Cs2InSbBr6 (space group Fm-3m, no. 225) (biaxially strained by -2% in the (111) plane) was studied in r²SCAN, where its calculated band-gap energy equals 0.17 eV.

Within revPBE+D3, selenium monosulfide (space group P2, no. 3) is found to have a calculated band-gap energy of 0.85 eV.

Within GGA-PBE, Fe2Ni (space group P-3m1, no. 164) ((10-10) biaxial strain, ε_∥ = +1.5%, ε_⊥ = 0) is found to have a calculated band-gap energy of 0.00 eV.

Within HSEsol, InMnCl3 (space group R3m, no. 160) (remark: not the ground state) is found to have a calculated band-gap energy of 3.60 eV.

AlBN2 (space group P-3m1, no. 164) was studied in rev-vdW-DF2, where its calculated band-gap energy equals 2.00 eV.

ZrTi3Si4 (space group Pm, no. 6) (P = 2 GPa) was studied in WC, where its calculated band-gap energy equals 0.00 eV.

Ga2Ge2Se2S3 (space group P3m1) was studied in rev-vdW-DF2, where its calculated band-gap energy equals 0.00 eV.

scandium monoarsenide (space group Fm-3m, no. 225) (at the lattice parameters of HoAs) was studied in MS2, where its calculated band-gap energy equals 0.00 eV.

Within GGA-PBEsol, Zn2SnGeO6 (space group R3, no. 146) (+3% [0001] uniaxial strain) is found to have a calculated band-gap energy of 1.17 eV.

WMoS4 (space group P-6m2, no. 187) was studied in GGA-PBE, where its calculated band-gap energy equals 0.80 eV. As measured, WMoS4 (alloy, P63/mmc) has a band gap of 1.4 eV (photoluminescence at ambient conditions).

Within rSCAN, WZ indium monoarsenide (remark: doubtful: the gap is so narrow that the bands may be crossed or inverted) is found to have a calculated band-gap energy of 0.11 eV. Experiment gives InAs (wurtzite, P63mc) a band gap of 0.44 eV (nanostructure, 300 K, polarized photocurrent spectroscopy).

Within HSE06@PBE, RbInS2 (space group I-42d, no. 122) is found to have a calculated band-gap energy of 2.85 eV.

Si4GeCSn2 (space group Cm, no. 8) was studied in GGA-PBEsol, where its calculated band-gap energy equals 0.00 eV.

Within HSE06, CuAu-I-type Ga2SbAs ((001) biaxial strain, ε_∥ = +1%, ε_⊥ = 0) is found to have a calculated band-gap energy of 0.28 eV. Experiment gives unstrained GaAs0.5Sb0.5 (alloy, F-43m) a band gap of 0.81 eV.

Within HSE06@PBE, aragonite-type strontium carbonate is found to have a calculated band-gap energy of 6.52 eV.

chalcopyrite CGSe (P = 6 GPa) was studied in LDA, where its calculated band-gap energy equals 0.34 eV. Experiment gives CuGaSe2 (I-42d) at ambient pressure a band gap of 1.68 eV (bulk).

magnesium titanium trioxide (space group I4/mcm, no. 140) was studied in HSE06, where its calculated band-gap energy equals 3.65 eV. Experiment gives MgTiO3 (geikielite, R-3) a band gap of 3.7 eV.

Within HSE06, double perovskite MgPb2TeO6 (space group Fm-3m, no. 225) is found to have a calculated band-gap energy of 3.79 eV.

Ruddlesden-Popper Sr2ZrO4 (space group I4/mmm, no. 139) (biaxially strained by +2.4% in the (001) plane) was studied in HSE06@PBE, where its calculated band-gap energy equals 4.90 eV.

W3MoS12 (space group P4mm, no. 99) was studied in WC, where its calculated band-gap energy equals 0.00 eV.

Ta2Nb3C5 (space group Immm, no. 71) was studied in GGA-PBEsol, where its calculated band-gap energy equals 0.00 eV.

zinc-blende muriate of potash was studied in HSE06@PBE, where its calculated band-gap energy equals 6.00 eV. In the lab, KCl (phase not stated) shows a band gap of 8.5 eV (77 K).

Pd2MnNiO4 (space group C2/m, no. 12) was studied in HSE06, where its calculated band-gap energy equals 0.00 eV.

Within WC, diyttrium trichloride (space group C2/m, no. 12) (biaxially strained by +3.6% in the (001) plane) is found to have a calculated band-gap energy of 0.66 eV. Experiment gives Y2Cl3 (C2/m) an optical gap of 1.14 eV (at room temperature, from optical reflectance, on a pressed powder).